Computed values

## Li2BiCl5 [I4/m, #87]
HSE06@PBE results
theoretical minimum vertical band gap: 3.054 eV

## In2Ge2O7 [Fd-3m], +3.6% biaxial strain in the (001) plane
HSE06@PBE results
theoretical minimum vertical band gap: 2.305 eV
expt.: unstrained In2Ge2O7 (C2/m): band gap = 4.43 eV

## Cu2GaAlO4 [P-3m1, #164]
GW (G0W0@PBE) results
theoretical minimum vertical band gap: 3.474 eV

## indium gallium zinc oxide [R3m, #160], (0001) plane strained biaxially by -1%
DFT-PBE results
theoretical minimum vertical band gap: 1.365 eV
expt.: unstrained InGaZnO4 (R-3m): band gap = 3.5 eV (single crystal)

## Mg5Cd3S8 [P-4, #81]
DFT-PBE results
theoretical minimum vertical band gap: 2.497 eV

## BaPbZr2O6 [Pmm2, #25]
HSE06@PBE results
theoretical minimum vertical band gap: 5.006 eV

## Na4BaS2Br2 [P4/mmm, #123]
GW (G0W0@PBE) results
theoretical minimum vertical band gap: 3.927 eV

## lutetium disilicate [C2/m, #12]
DFT-PBE results
remark: doubtful
theoretical minimum vertical band gap: 4.676 eV
expt.: optical gap = 7.15 eV (10 K, exciton peak in synchrotron VUV luminescence excitation)

## LaCuSTe [P21/c], +0.75% biaxial strain in the (010) plane
HSEsol results
theoretical minimum vertical band gap: 1.031 eV

## HfSSe [P2/m]
r2SCAN+rVV10 results
theoretical minimum vertical band gap: 0.970 eV

## BaB2ZrO6 [R-3, #148], (0001) plane strained biaxially by +2%
HSEsol results
theoretical minimum vertical band gap: 5.695 eV

## Al2SeS [P-6m2], -0.8% biaxial strain in the (0001) plane
r2SCAN+D4 results
theoretical minimum vertical band gap: 2.752 eV

## lead(II) selenite, two-dimensional crystal, in-plane strain: +0.75%, biaxial
PBE0@PBE results
theoretical minimum vertical band gap: 5.743 eV

## 2H-SiC [P63mc], +1.5% biaxial strain in the (0001) plane, other dimensions held
GW (G0W0@PBE) results
theoretical minimum vertical band gap: 4.758 eV
expt.: unstrained SiC (3C, F-43m): smallest direct gap = 5.8 eV (X5v-X1c critical point transition, assigned with band calculation, reflectivity)

## Sc2AlN3 [Immm, #71], (001) plane strained biaxially by +1.5%
r2SCAN+rVV10 results
theoretical minimum vertical band gap: 2.094 eV

## Al2BAs3 [P3m1, #156], in the Ga2BAs3 lattice
hybrid DFT (HSE06) results
theoretical minimum vertical band gap: 0.997 eV

## Cu3In2ScO6 [P-3m1], on the lattice of Cu3In2AlO6
DFT (r2SCAN) results
theoretical minimum vertical band gap: 1.557 eV

## AlInN2 [Amm2]
PBE+D4 results
remark: doubtful: the gap is so narrow that the bands may be crossed or inverted
theoretical minimum vertical band gap: 0.170 eV
expt.: Al0.5In0.5N (alloy, wurtzite, P63mc): optical gap = 2.56 eV (film, sputtered on sapphire, degenerate n-type 10^20-10^21 cm-3, Burstein-Moss shifted)

## ScInN2 [R-3m, #166]
HSE06+SOC results
theoretical minimum vertical band gap: 3.774 eV

## AgCu3OS [R3m, #160]
hybrid DFT (HSE06) results
theoretical minimum vertical band gap: 2.173 eV

## RbFeTe2 [C2/c]
hybrid DFT (HSE06) results
theoretical minimum vertical band gap: 1.531 eV
largest on-site spin moment: 3.562 Bohr magnetons

## LiBaAs [P-6m2, #187], under biaxial strain of +2.4% in the (0001) plane, other dimensions fixed
RPBE results
theoretical minimum vertical band gap: 0.659 eV

## cubic CsPbBr3 [Pm-3m]
WC results
theoretical minimum vertical band gap: 1.676 eV

## β-LaSc3B4O12 [R32, #155]
DFT-PBE results
theoretical minimum vertical band gap: 4.383 eV